{"compound": "R8 Si", "system": "-1% [0001] uniaxial strain", "method": "SCC-DFTB (tight binding)", "E_strained − E_unstrained [meV atom⁻¹]": 0.738, "uniaxial stress σ (positive in tension) [GPa]": -1.346}
{"compound": "As2 B1 In4 Sb3", "space_group": "No. 160", "method": "HSEsol", "calculated band gap [eV]": 0.0}
{"compound": "Pt7Ni", "space_group": "P2/m", "method": "MACE-MPA-0 (machine-learned potential)", "remark": "without LO-TO splitting", "highest phonon wavenumber at q = 0 (without LO–TO splitting) [cm^-1]": 203}
{"compound": "Co2 Ir1", "space_group": "No. 156", "system": "(0001)-plane biaxial strain: -1%", "method": "DFT-PBE", "magnetic moment per atom [μ_B/atom]": 0.0}
{"compound": "Ga", "space_group": "No. 64", "system": "(100)-plane biaxial strain: -1%", "method": "SevenNet-0 (machine-learned potential)", "remark": "doubtful: it relaxed to a cell whose proportions differ from the given one's by over 8%", "atomic volume [Å³ per atom]": 20, "experimental value": "unstrained Ga (Cmce): volume 19.47 Å³/atom (diffraction)"}
{"compound": "Cd1 Te1", "space_group": "No. 194", "method": "DFT-PBE", "N(EF) [states/eV per atom]": 0.254, "Fermi-surface average of vF [10⁵ m/s]": 3.947}
{"compound": "4H-ZnS", "method": "WC", "calculated Eg^dir [eV]": 2.076, "experimental value": "band gap 3.85 eV (4H)"}
{"compound": "Ge1 Mn1 O3", "space_group": "No. 148", "system": "with the lattice vectors of GeTiO3", "method": "DFT-HSE06", "magnetic moment per atom [μ_B/atom]": 0.6}
{"compound": "Li4 O4 W1", "space_group": "No. 87", "method": "DFT-PBE", "E_form [eV/atom]": -1.9}
{"compound": "rutile HfO2", "space_group": "P42/mnm", "system": "at 6 GPa", "method": "DFT-PBE", "lowest optical phonon frequency at Γ (imaginary shown as negative) [cm^-1]": 95.93, "average high-frequency dielectric constant": 4.645, "experimental value": "HfO2 (phase not stated) at ambient pressure: electronic permittivity 4 (from refractive index squared)"}
{"compound": "Bi2 S3", "system": "two-dimensional crystal, strained +2% along both in-plane axes", "method": "DFT (LDA)", "conduction band minimum below the vacuum level [eV]": 5.8}
{"compound": "B3 Ga1 In2 N6", "space_group": "No. 8", "method": "DFT-PBEsol", "mh* (harmonic average over directions) [m_e]": 0.598}